Calculated properties

Within PBEsol, Fe2Na2OSe2(100) (I4/mmm, no. 139) (6.0 Å film) is found to have a magnetic moment per atom of 1.03 μB per atom.
Pt substituting for vanadium in scheelite-type lutetium orthovanadate (1 in 4) was studied in r²SCAN+D3(BJ)-ATM, where its total spin moment ms of the cell equals 1 μ_B and its maximum site-projected spin moment equals 0.346 μ_B.
Within TM, a neutral vacant O site (3-fold site) in Zr3La4O12 (R-3, no. 148) (38-atom cell) is found to have a theoretical widest DOS gap near the Fermi level EF of 2.403 eV and a theoretical electronic gap between occupied and empty levels of 0.647 eV.
Within PET-OMat-S (machine-learned potential), I substituting for Br (site 2 of 3) in K2TeBr6 (potassium hexabromotellurate) (P2_1/c, no. 14) (1 in 24) is found to have a substitution energy of 0.46 eV.
WNb2(001) (I4/mmm, no. 139) (4.9 Å film) was studied in HSE06 (remark: doubtful: it includes the strain energy of another functional's geometry), where its γ_surf equals 2.64 J/m².
L12 Pd3Y(111) (7.0 Å film) was studied in r2SCAN, where its γ_surf equals 1.51 J/m².
A (0001)-oriented slab of Rh (rhodium) (about 13 Å thick, with Ru for the outermost Rh) was studied in PBEsol, where its mean nearest-neighbour (NN) spacing equals 2.625 Å, its thickness d from the bottommost to the topmost atom equals 10.81 Å and its separation between a replacement atom and the closest atom in the rest of the thin film equals 2.599 Å.
Pd6Ba2SiAs(10-10) (R-3m, no. 166) (7.7 Å film) was studied in r2SCAN, where its mean nearest-neighbour (NN) spacing equals 2.538 Å, its vertical distance between the film's topmost and bottommost nuclei equals 6.935 Å and its closest atom–atom distance equals 2.339 Å.
A neutral interstitial B atom in InCu (P6_3/mmc, no. 194) (24-atom cell, Cu-rich) was studied in r²SCAN+SOC (remark: doubtful: it includes the strain energy of another functional's geometry), where its formation energy equals 1.77 eV.
Ta6Li6O17N (P1, no. 1) was studied in PBEsol (remark: doubtful: the cell isn't fully relaxed), where its maximum site-projected spin moment equals 0.595 μ_B.
Within LDA, Sn substituting for Ta in 2H-TaSe2 (P63/mmc) (1 in 8) (remark: doubtful: it includes the strain energy of another functional's geometry) is found to have a substitution energy of 3.35 eV.
A neutral Ta-on-Ru antisite in RhRu2Ta (P4/mmm, no. 123) (32-atom cell, from the pure elements) was studied in PBEsol, where its formation energy equals -0.01 eV.
Within PET-OMat-S (machine-learned potential), GaAl3In4N2As6 (Cm, no. 8) is found to have a volume per atom of 22.5 Å^3/atom.
Ca2NF (calcium nitride fluoride) (Fd-3m, no. 227) was studied in PBEsol, where its Poisson's ratio (Voigt–Reuss–Hill average) equals 0.237, its longitudinal wave velocity of the polycrystalline aggregate equals 6.665 km/s, its vt (polycrystal) equals 3.913 km/s and its Debye temperature from elastic constants equals 523.1 K.
ordered CdSe0.2Te0.8 (Imm2, no. 44) was studied in r2SCAN, where its theoretical minimum direct energy gap equals 1.007 eV. In experiments on CdSe0.2Te0.8 (alloy, F-43m), the band gap is 1.43 eV (photoluminescence).
Within r2SCAN, a neutral Bi vacancy in a sheet of BiRhBr6 (32-atom cell) is found to have a theoretical widest DOS gap near the Fermi level EF of 1.347 eV and a theoretical electronic gap between occupied and empty levels of 0.147 eV.